formula & symmetry & case & functional & remark & result & measured \\
\hline
jadeite (NaAlSi2O6) & - & -1.5% biaxial strain in the (001) plane & DFT-r2SCAN & - & conduction-band effective mass 0.44 m_e & - \\
cubic CdSe & F-43m, no. 216 & - & r2SCAN+D4 & - & isotropic shear modulus μ (Hill approximation) 14.94 GPa; VRH-averaged elastic modulus E 40.98 GPa; C11 64.23 GPa; C12 47.76 GPa; C44 22.24 GPa & CdSe (F-43m): Young's modulus = 53 GPa (film, on GaSb (211)B substrate, nanoindentation); CdSe (P63mc): shear modulus = 15.29 GPa (polycrystal, 295 K, from pulse-echo speeds of sound) \\
Mg2TiSiO6 & R3 & - & r2SCAN+rVV10 & - & E_f -3.2 eV/atom & - \\
SrTiO3 & P4mm, no. 99 & - & DFT-PBEsol & - & lowest zone-centre optic mode frequency (negative when imaginary) -28.23 1/cm; orientationally averaged electronic relative permittivity ε_r,∞ 6.250; long-wavelength index of refraction (isotropic average) 2.500; n_e − n_o -0.036 & SrTiO3 (Pm-3m): electronic permittivity = 6.2 (square of refractive index); SrTiO3 (phase not stated): refractive index = 2.38 (4.2 to 300 K), size of the birefringence = 0.0024 (single crystal, fully 18O-substituted, approximate low-temperature maximum, under 1.40 kV/cm along [110], rotating analyzer) \\
ZrSnSe4 & I-4, no. 82 & - & HSE06@PBE & - & calculated bandgap 1.7 eV & - \\
Hf6Mn16GeSi6 & R3m, no. 160 & - & DFT-PBE & - & net magnetization 0.3 μ_B/atom & - \\
B2NP & R3m, no. 160 & - & DFT-PBE & - & V/N 9 Å³/atom & - \\
PdNi3Sn2Si2 & Pm, no. 6 & - & DFT-PBE & - & V/N 16 Å³/atom & - \\
MgGeAs2 & Pna2_1, no. 33 & - & DFT-PBE & doubtful & conduction-band effective mass 0.07 m_e & - \\
rock-salt TaC & - & - & DFT-PBE & - & electronic DOS in a window of about ±0.2 eV centered on the Fermi energy 0.315 states/eV per atom; ⟨v_F⟩ 9.614 10⁵ m/s & - \\
zinc-blende InN & - & -1.5% biaxial strain in the (001) plane & PET-OMAD-S+D3(BJ) (machine-learned potential) & - & V/N 15 Å³/atom & unstrained InN (P63mc): volume = 15.39 Å³/atom (diffraction) \\
LiPSe2 & C2/m, no. 12 & - & HSE06@PBE & - & calculated bandgap 0.4 eV & - \\
W3ReS6Se2 & P3m1, no. 156 & - & DFT (LDA) & - & electronic DOS in a window of about ±0.4 eV centered on the Fermi energy 0.208 states/eV per atom & - \\
Fe3Sn & Fm-3m, no. 225 & spins ferromagnetic & DFT-PBEsol & - & net magnetization 1.5 μ_B/atom & Fe3Sn (P63/mmc): net moment = 1.7 μB/atom (at 2 K, by SQUID magnetometry, on a single crystal) \\
In2GaSe4 & - & two-dimensional (2D) nanosheet, -1.5% biaxial strain in its plane & SevenNet-l3i5 (machine-learned potential) & - & strain energy 2.363 meV/atom; average in-plane stress (tensile positive) -1.226 N/m & - \\
Pb3F5Br & Cmc21 & at 4.5 GPa & rSCAN & - & V/N 17 Å³/atom & - \\